At the GGA-PBEsol level, cesium iron oxide (Cs4Fe2O5) [C2/c] (remark: not the ground state) shows a maximum atom-resolved spin moment of 3.538 Bohr magnetons. At the LDA level, VRuCoNi intermetallic [Pmmm] (remark: doubtful: it includes the strain energy of another functional's geometry) shows a formation energy from the elements of -0.16 eV per atom. According to vdW-DF-cx, the (010) surface of Mg6InBi5 [P-1] (6.5 Å film) has an electronic density of states near the Fermi level (within about 0.2 eV) of 0.332 states/eV per atom. At the r²SCAN level, Si-site Sn (Sn_Si) in vanadium disilicide [I4/mmm] (1 in 18) shows a lattice constant a of 3.151 Å, a lattice parameter c of 7.827 Å, a mean dopant-site bond length (CN = 10) of 2.660 Å and a per-atom volume change ΔV/V0 of 3.136 %. According to r²SCAN, Mn3GeC [Pm-3m] has an electronic density of states near the Fermi level (within about 0.4 eV) of 0.503 states/eV per atom, a near-EF spin polarization of -46.89 % and a maximum atom-resolved spin moment of 3.344 Bohr magnetons. According to r²SCAN, a two-dimensional structure of vanadium tin platinum sulfide (VSn2PtS8) [Cm] (2 layers) has a CBM depth below vacuum of 6.21 eV. At the SOGGA11 level, Sc3CoRh2Pt6 [C2/m] shows an electronic density of states near the Fermi level (within about 0.4 eV) of 0.918 states/eV per atom, a near-EF spin polarization of -20.40 %, a maximum atom-resolved spin moment of 1.570 Bohr magnetons and an enthalpy of mixing ΔH_mix from the P4/mmm end members ScRhPt2 and ScCoPt2 of 2.707 meV per atom. According to r²SCAN, lithium scandium thallium fluoride (LiScTl2F6) [Fm-3m] has a lattice constant a of 8.334 Å. According to HSE06+D3, a two-dimensional structure of lead manganese bromide (PbMnBr4) [P2/m] (1 layer) has a net spin moment of 0.83 μ_B/atom. According to rev-vdW-DF2, a sheet of Zr3NbSe8 [R-3m] (2 layers) has an electronic density of states near the Fermi level (within about 0.2 eV) of 0.384 states/eV per atom. According to r²SCAN, the (001) face of WRu2 intermetallic [I4_1/amd] (5.9 Å film) has an electronic density of states near the Fermi level (within about 0.2 eV) of 1.117 states/eV per atom. According to r²SCAN, the (100) face of Ge1 O1 Zr3 [Cmcm] (7.0 Å film) has an electronic density of states near the Fermi level (within about 0.2 eV) of 0.636 states/eV per atom. According to r²SCAN, the (100) face of Cd1 Hg1 O1 Se1 [Pca2_1] (13.4 Å film) has an E_surf of 0.38 J/m2. At the LDA (VWN) level, the (001) face of vanadium nickel germanide (VNiGe) [Pnma] (7.0 Å film) shows an electronic density of states near the Fermi level (within about 0.2 eV) of 1.020 states/eV per atom. According to r²SCAN, rhodium indium gallium sulfide (Rh3InGaS2) [R-3m] has a c33 of 202.9 GPa, a c44 of 42.24 GPa, a Poisson's ratio (Voigt–Reuss–Hill average) of 0.305, a longitudinal sound speed in the polycrystalline material of 4.977 km s⁻¹, a shear sound speed (polycrystalline) of 2.634 km s⁻¹ and a θD^el of 341.4 K. According to EAM (force field), Ag5Cu4 intermetallic [Fmm2] has a bulk modulus K of 134 GPa. At the GGA-PBEsol level, the (001) surface of FeCu8 [I4/mmm] (5.3 Å film) (remark: not the ground state) shows an electronic density of states near the Fermi level (within about 0.2 eV) of 0.700 states/eV per atom and a maximum atom-resolved spin moment of 2.987 Bohr magnetons. According to LAK, zirconium platinum silicide (Zr3Pt4Si4) [Immm] (remark: doubtful: it includes the strain energy of another functional's geometry) has a formation energy from the elements of -1.05 eV per atom. At the PBEsol+DMFT level, calcium vanadium oxide (CaV2O5) [P2_1/m] shows a maximum long-time d-shell magnetic moment in the paramagnetic phase of 0.999 Bohr magnetons and a largest instantaneous d-shell magnetic moment of 1.579 Bohr magnetons. According to r²SCAN, strontium orthovanadate [C2] has a computed min. direct gap of 4.237 eV. When Sr3V2O8 (R-3m) is measured, the band gap is 3.45 eV (powder, 295 K, UV-visible diffuse reflectance). According to sX-LDA, the (100) surface of In3Ga2P5 [I-4m2] (6.0 Å film) has a computed min. direct gap of 1.150 eV. According to r2SCAN+rVV10, a two-dimensional structure of Br1 I3 Mg2 [Pm] (2 layers) has a directionally averaged hole effective mass (harmonic mean) of 0.526 m0. At the HSE12s level, Ge5 Si2 Sn5 [Pm] shows an electronic density of states near the Fermi level (within about 0.4 eV) of 0.034 states/eV per atom. According to r²SCAN, the (010) face of Al1 As3 B1 Ga1 [Cm] (7.5 Å film) has an E_surf of 0.74 J/m2. At the GGA-PBEsol level, a neutral Si antisite on the Ir site (Si_Ir) (site 1 of 3) in lanthanum iridium cobalt silicide (La2Ir3CoSi4) [P-4m2] (30-atom cell) shows an electronic density of states near the Fermi level (within about 0.4 eV) of 0.479 states/eV per atom. At the HSE level, the (100) face of Cu2 Mn1 S4 Si1 [I-42m] (5.3 Å film) shows a computed E_gap of 2.86 eV. According to HSE12s, Ge-site Sn (Sn_Ge) in Cr2 Ge1 O6 Zn1 [R3] (1 in 4) has a computed width of the largest electronic gap close to EF of 5.207 eV, a computed energy gap between occupied and unoccupied states of 5.207 eV, a M_tot per cell of 24 Bohr magnetons and a maximum atom-resolved spin moment of 2.660 Bohr magnetons. At the HSE level, Pd3Sb2 [Ibam] shows an electronic density of states near the Fermi level (within about 0.4 eV) of 0.316 states/eV per atom. According to HSE, a neutral Ge interstitial (Ge_i) in Cd4 Ge1 O16 Sn5 [P-1] (26-atom cell) has a maximum atomic displacement in the host lattice of 1.892 Å. According to SevenNet-l3i5 (machine-learned potential), O-site S (S_O) (site 1 of 9) in breyite (calcium metasilicate) [P-1] (1 in 36) has a substitution energy of 3.95 eV. According to r²SCAN, the (001) face of cesium silver chloride (CsAgCl2) [Cmcm] (11.1 Å film) has a computed min. direct gap of 3.272 eV. According to GGA-PBEsol, the neutral Mg vacancy (V_Mg) (site 7 of 7) in Mg14GaSn intermetallic [Amm2] (32-atom cell) has an electronic density of states near the Fermi level (within about 0.4 eV) of 0.389 states/eV per atom.